DFT results

According to MACE-MPA-0 (machine-learned potential), Fe₃Ni₄Pt (R3̄m) (+0.75% (0001) biaxial strain) has an energy relative to the unstrained cell of 1.477 meV/atom and a mean in-plane stress, positive in tension of 2.563 GPa.

According to GW (G₀W₀@PBE), BaCl₃Li (Pm3̄m) has a calculated smallest direct gap of 6.595 eV.

At the GGA-PBEsol level, a 2D sheet of GaInSSe (isotropic in-plane strain of +1%) shows an ionization energy of 5.93 eV.

At the GGA-PBE level, CaPd5 (P6/mmm) (+1.6% biaxial strain in the (0001) plane) shows a volume of 19.0 Å³/atom. When unstrained CaPd5 (P6/mmm) is measured, the volume is 16.15 Å³/atom (diffraction).

According to AM05, infinite-layer SrCuO2 (P4/mmm) has a calculated band gap of 0.00 eV. Experiment gives SrCuO2 (phase not stated) an optical gap of 1.8 eV.

According to GGA-PBE, CHf₂N₃SiTi₃ (Imm2) (3 GPa) has a density of states within about 0.2 eV of the Fermi level of 0.410 states/eV per atom.

According to GGA-PBEsol, GeO₈SiZr₂ (P4̄m2) has a mean electron mass of 0.76 m_e.

At the GFN1-xTB (tight binding) level, Sn5Ge (Cm) (+3.6% biaxial strain in the (010) plane) shows an energy relative to the unstrained cell of 16.04 meV/atom and a mean in-plane stress, positive in tension of 2.152 GPa.

According to MACE-MPA-0 (machine-learned potential), Y2AlGaO6 (R3) (remark: without LO-TO splitting) has a top optical phonon of 638 cm-1.

At the r2SCAN meta-GGA level, body-centered cubic tantalum (+3% (110) biaxial strain) shows a volume of 18.6 Å³/atom. When unstrained Ta (Im-3m) is measured, the volume is 18.01 Å³/atom (diffraction).

According to GGA-PBEsol, AlGa₇P₈ (P4̄m2) (-1.2% (001) biaxial strain) has a volume of 19.9 Å³/atom.

According to SevenNet-0+D3(BJ) (machine-learned potential), Al₂SSe (R3m) has an energy of formation of -0.78 eV/atom.

According to WC, NVW (P4/nmm) has a volume of 11.0 Å³/atom.

According to PBE+D3, wurtzite aluminum antimonide (P6₃mc) has a shear modulus (Hill average) of 29.18 GPa, a Young's modulus (Hill average) of 74.01 GPa, an elastic constant C11 of 96.00 GPa, an elastic constant C12 of 36.21 GPa and an elastic constant C13 of 25.17 GPa. Measurements on AlSb (zincblende, F-43m) find a shear modulus of 31.1 GPa (isotropic polycrystal average) and a Young's modulus of 79.4 GPa (isotropic polycrystal average).

At the GGA-PBEsol level, Ca₂Mn₂O₅ (Pbam) (remark: not the ground state) shows a calculated band gap of 0.00 eV.

At the GFN1-xTB (tight binding) level, Al2AsP (P-4m2) (-0.5% uniaxial strain along [110]) shows a volume of 21.4 Å³/atom.

At the PET-OMAD-S (machine-learned potential) level, LiNbS₃ (C2/m) (16 GPa) shows a volume of 14.7 Å³/atom.

According to rigid-ion Morse (force field), calcium stannate (Amm2) has an energy relative to the Pm-3m structure of -0.18 meV/atom.

According to GGA-PBE, cobalt monoboride (Cmcm) (uniaxial strain ∥ [100]: +2.4%) has a longest distance from B to its first shell of neighbours of 2.153 Å and a mean transverse strain of -0.733 %.

According to RPBE, BaO₆SnTi₂ (Amm2) (remark: doubtful: it relaxed to a cell whose proportions differ from the given one's by over 8%) has a mean electron mass of 1.75 m_e.

At the GGA-PBEsol level, lead zirconate (Amm2) (+1% (001) biaxial strain) shows a longest distance from Zr to its first shell of neighbours of 2.200 Å and a strain normal to the (001) plane of -0.955 %.

At the PET-OMat-S (machine-learned potential) level, vanadium nitride (P6₃/mmc) (-0.5% (0001) biaxial strain) shows a volume of 8.5 Å³/atom. In experiments on unstrained VN (Fm-3m), the volume is 8.79 Å³/atom (diffraction).

According to vdW-DF-cx, t-selenium (+1% biaxial strain in (0001), no Poisson relaxation) has an energy relative to the unstrained cell of 0.812 meV/atom and a mean in-plane stress, positive in tension of 0.491 GPa.

At the vdW-DF-C09 level, CdO₂Sn (P4mm) shows a calculated band gap of 0.62 eV.

According to GGA-PBEsol, GaN₂Sc (R3̄m) (cell parameters taken from ScAlN₂) (remark: without LO-TO splitting) has a top optical phonon of 684 cm-1.

According to GGA-PBE, CN₄Nb₃Zr₂ (Immm) has an energy of formation of -1.17 eV/atom.

At the DFT-LDA level, GeHfN₈Si₄ (R3m) (-1% (101̄0) biaxial strain) shows a mean electron mass of 0.38 m_e.

At the GGA-PBEsol level, C₅Ti₈ (R3̄m) (+0.5% (112̄0) biaxial strain) shows a strain normal to the (11-20) plane of -0.241 %.

According to GGA-PBE, HfO₆Zr₂ (I4/mmm) has a volume of 11.1 Å³/atom.

At the PBE+D3(BJ) level, BiSb7Te12 (R3m) (+1% biaxial strain in the (0001) plane) shows a strain normal to the (0001) plane of -1.107 %.

According to PET-MAD-S 1.6 (machine-learned potential), K2SnBr6 (P4/mnc) has an energy of formation of -1.49 eV/atom. Experiment gives K2SnBr6 (phase not stated) a formation enthalpy of -1218 kJ/mol (298 K).

According to EAM (force field), AuFeNi₂ (R3̄m) has a lowest optical phonon at the zone centre (negative if imaginary) of 55.70 cm⁻¹.